According to PBE, As substituting for Ge (As$_{Ge}$) (next to 2 Ge and 8 Mo) in Mo$_{5}$Ge$_{3}$ (I4/mcm, tetragonal) (8.33% As) has an a of 9.881 Å, a unit cell dimension c of 4.999 Å, an average nearest-neighbor distance at the 10-coordinate dopant site of 2.660 Å and a volumetric strain based on volume per atom of 0.039 %.
At the PBEsol level, the (010) surface of HfTiSi4 (Amm2) (3.6 Å film) shows an average nearest-neighbor distance of 2.493 Å, a slab thickness between the outermost nuclei of 3.257 Å and a shortest interatomic distance of 2.406 Å.
According to LAK, neutral S on the Mo site (S$_{Mo}$) (next to 6 S) in Mo$_{2}$S$_{3}$Se (P3m1, trigonal) (24-atom cell) (remark: doubtful: the moment doesn't fit the electron count, so bands are partly filled on this k-mesh) has a total spin magnetic moment of the cell of 1.125 Bohr magnetons and a maximum site-projected spin moment of 0.253 Bohr magnetons.
According to r2SCAN+rVV10, a 2D slab of HfPtS$_{2}$Te$_{2}$ (Pm, monoclinic) (2 layers) has a D(E) averaged from about 0.2 eV below to about 0.2 eV above E$_{F}$ of 0.216 states/eV per atom.
At the PW91 level, the (110) surface of Ni2MnIn (Fm-3m) (4.3 Å film) (remark: doubtful: it includes the strain energy of another functional's geometry) shows a surface energy σ of 1.2 J/m^2.
At the PBE level, NiZnAs$_{2}$Te$_{2}$ (Pmn2$_{1}$, orthorhombic) (remark: doubtful: it includes the strain energy of another functional's geometry) shows an E$_{form}$ of -0.1 eV atom⁻¹.
At the LDA level, the chalcopyrite cadmium silicon arsenide (110) surface (8.5 Å film) shows a VBM depth below vacuum of 5.2 eV.
At the HSE06@PBE level, GaBP2 (R3m) shows a computed bandgap energy of 1.1 eV.
According to WC, the (0001) surface of hcp Ru (P63/mmc) (4.2 Å film) has a WF of 5.3 eV. Measurements on it find a work function of 5.4 eV ((0001) face).
According to PBE0@PBE, the Na$_{2}$Bi$_{2}$S$_{3}$Te (010) surface (Cm, monoclinic) (8.3 Å film) has a CBM depth below vacuum of 2.7 eV.
At the r2SCAN level, the TiCoNiSi$_{6}$ (100) surface (I4mm, tetragonal) (7.2 Å film) (remark: doubtful: it includes the strain energy of another functional's geometry) shows a surface energy σ of 1.5 J/m^2.
At the PBE level, the rutile molybdenum dioxide (100) surface (P4$_{2}$/mnm, tetragonal) (7.0 Å film) (remark: doubtful) shows a D(E) averaged from about 0.2 eV below to about 0.2 eV above E$_{F}$ of 0.846 states/eV per atom and a maximum site-projected spin moment of 1.169 Bohr magnetons.
According to PBEsol, the CdHgZnTe$_{3}$ (010) surface (Imm2, orthorhombic) (9.0 Å film) has a surface energy σ of 0.3 J/m^2.
At the MACE-MPA-0 (machine-learned potential) level, a neutral C vacancy (V$_{C}$) (site 1 of 2) in Ti$_{3}$Ta$_{3}$Al$_{2}$C$_{4}$ (P-3m1, trigonal) (48-atom cell, from the pure elements) shows a ΔE$_{f}$ of 2.3 eV.
At the rev-vdW-DF2 level, SrAlGa3 (I-4m2) shows a D(E) averaged from about 0.4 eV below to about 0.4 eV above E$_{F}$ of 0.273 states/eV per atom.
At the MACE-MPA-0 (machine-learned potential) level, TiCrH (Amm2, orthorhombic) shows a bulk elastic modulus of 154 GPa.